## Zr3NiO (Cmcm), (130)-oriented surface, spin polarization neglected
PBEsol results
E_vac − E_F: 3.67 eV

## Li5Fe3O8 (Cmc21)
r2SCAN+U results
E_form: -1.82 eV per atom

## Nb2FeB2 (P4/mbm), (201)-oriented surface
r2SCAN results
surface energy: 3.01 J m⁻²

## CaTiAs2 (R-3m)
r2SCAN results
E_form: -1.19 eV per atom

## GeV4Te4S4 (F-43m)
r2SCAN results
E_form: -0.77 eV per atom

## Tb3Se4 (I-43d)
r2SCAN results
volume per atom: 23.5 Å³/atom
experiment: volume = 23.60 Å³/atom (diffraction)

## chalcopyrite-type zinc silicon phosphide
LAK results
volume per atom: 19.4 Å³/atom

## Rb2In2As2O (P63/mmc)
r2SCAN+rVV10 results
magnetization M: 0.00 μB per atom